First-principles data

Within rev-vdW-DF2, Si5C in P-6m2 is found to have a density of states within about 0.4 eV of the Fermi energy of 0.135 states/eV per atom.
Within DFT-r2SCAN, cubic GeTe in Fm-3m is found to have a density of states within about 0.4 eV of the Fermi energy of 0.097 states/eV per atom.
Zr2NbMoN4 in Pmm2 was studied in DFT-PBE, where its density of states within about 0.4 eV of the Fermi energy equals 0.383 states/eV per atom.
Ga substituting for Si (site 2 of 4) in PtPdSi2 in Cc (6.25% Ga) was studied in DFT-PBE, where its density of states within about 0.4 eV of the Fermi energy equals 0.254 states/eV per atom.
Within DFT-PBEsol, the Sn_{Sb} defect (next to 3 B and 1 Ga) in GaBSb2 in R3m (1 out of 14) is found to have a density of states within about 0.4 eV of the Fermi energy of 0.107 states/eV per atom.
Within DFT-PBEsol, the Ti_{W} defect in tungsten mononitride in P6_3mc (5.56% Ti-doped) is found to have a density of states within about 0.4 eV of the Fermi energy of 0.662 states/eV per atom.
Within PBE+D3(BJ), TiWMoReS8 in Pmm2 is found to have a density of states within about 0.4 eV of the Fermi energy of 0.185 states/eV per atom and a W2MoReS8–Ti2MoReS8 mixing energy (Pmm2 endmembers as reference) of -64.11 meV atom⁻¹.
beta-cobalt metal was studied in DFT-PBEsol, where its density of states within about 0.4 eV of the Fermi energy equals 1.148 states/eV per atom, its spin polarisation of the electronic states near the Fermi level equals -60.95 % and its maximum local spin moment equals 1.612 μB. Experiment gives Co (cubic close-packed (fcc), nanocrystalline, Fm-3m) an ordered moment of 1.8 μB (film, 21.6 nm, for Co, 300 K, SQUID magnetometry).
The Ge_{Si} defect (next to 4 Hf and 4 Si) in C49 hafnium disilicide in Cmcm (25% Ge-doped) was studied in DFT-PBE, where its density of states within about 0.4 eV of the Fermi energy equals 0.259 states/eV per atom.
Within DFT (LDA), PdNiSi in P31m is found to have a density of states within about 0.4 eV of the Fermi energy of 0.230 states/eV per atom.
TiCo6Ge6 in P6/mmm was studied in DFT-PBEsol, where its density of states within about 0.4 eV of the Fermi energy equals 0.751 states/eV per atom.
Within DFT-PBEsol, the neutral F_{i} defect in Mg4PbP2As2 in P4/mmm (36-atom simulation cell) (remark: doubtful) is found to have a density of states within about 0.4 eV of the Fermi energy of 0.509 states/eV per atom.
Within DFT (LDA), WMoN2 in P6_3/mmc is found to have a density of states within about 0.4 eV of the Fermi energy of 0.422 states/eV per atom.
Within DFT-PBE, the N_{O} defect (6-fold site) in SrCu2O3 in Pmmn (8.33% N-doped) is found to have a density of states within about 0.4 eV of the Fermi energy of 0.347 states/eV per atom.
Within DFT-r2SCAN, the Sb_{Ta} defect in TaSiC2 in P6_3mc (12.5% Sb-doped) is found to have a density of states within about 0.4 eV of the Fermi energy of 0.325 states/eV per atom.
Within DFT-PBE, InAlNSb in R3m (remark: doubtful) is found to have a density of states within about 0.4 eV of the Fermi energy of 0.246 states/eV per atom.
Within DFT (LDA), Ca2Y2CAs2 in P-6m2 is found to have a density of states within about 0.4 eV of the Fermi energy of 0.186 states/eV per atom.
Within LAK, zirconium sulfocarbide MAX phase in P6_3/mmc is found to have a density of states within about 0.4 eV of the Fermi energy of 0.219 states/eV per atom.
Within RPBE, the Ge_{Al} defect (4-fold site) in RuCoAl4 in R-3m (25% Ge-doped) is found to have a density of states within about 0.4 eV of the Fermi energy of 0.522 states/eV per atom.
Ti substituting for Zr in MgZrRuGa in F-43m (1 in 8) was studied in DFT-PBEsol, where its density of states within about 0.4 eV of the Fermi energy equals 0.581 states/eV per atom.
Within DFT-r2SCAN, LuScOs4 in P63mc is found to have a density of states within about 0.4 eV of the Fermi energy of 0.849 states/eV per atom and a LuOs2–ScOs2 mixing energy (P63/mmc endmembers as reference) of 2.523 meV atom⁻¹.
Within DFT-PBEsol, Ta5NbC2N in P1 is found to have a density of states within about 0.4 eV of the Fermi energy of 0.350 states/eV per atom.
Within DFT-PBE, TlPb in R-3m is found to have a density of states within about 0.4 eV of the Fermi energy of 0.449 states/eV per atom.
The Ag_{Ni} defect in CoPdNi in P3m1 (25% Ag-doped) was studied in DFT-r2SCAN, where its density of states within about 0.4 eV of the Fermi energy equals 0.933 states/eV per atom, its spin polarisation of the electronic states near the Fermi level equals -69.60 %, its total spin moment per cell equals 11.14 μB and its maximum local spin moment equals 2.066 μB.
The neutral V_{Al} defect (2-fold site) in EuCoPdAl9 in P-6m2 (24-atom simulation cell) was studied in DFT-PBEsol, where its density of states within about 0.4 eV of the Fermi energy equals 0.528 states/eV per atom, its spin polarisation of the electronic states near the Fermi level equals 51.32 %, its total spin moment per cell equals 13.86 μB and its maximum local spin moment equals 6.590 μB.
Within PW91, VWCN in R3m is found to have a density of states within about 0.4 eV of the Fermi energy of 0.501 states/eV per atom.
The neutral V_{Mo} defect in WMoB4 in R3m (24-atom simulation cell) was studied in DFT (LDA), where its density of states within about 0.4 eV of the Fermi energy equals 0.271 states/eV per atom.
The neutral V_{Ti} defect in Hf3Ti2Ga3 in P6_3/mcm (32-atom simulation cell) was studied in DFT-r2SCAN, where its density of states within about 0.4 eV of the Fermi energy equals 0.816 states/eV per atom.
TaPtSe4 in C2/c was studied in PBE+D3(BJ), where its density of states within about 0.4 eV of the Fermi energy equals 0.501 states/eV per atom.
The In_{Mg} defect in C15b Laves phase MgCu4Sn (1 out of 4) was studied in MS2, where its density of states within about 0.4 eV of the Fermi energy equals 0.173 states/eV per atom.
Within DFT-r2SCAN, the neutral V_{W} defect in TaWN2 in Pmm2 (32-atom simulation cell) is found to have a density of states within about 0.4 eV of the Fermi energy of 0.210 states/eV per atom.
HfZrS3O in Amm2 was studied in DFT-PBE, where its density of states within about 0.4 eV of the Fermi energy equals 0.064 states/eV per atom.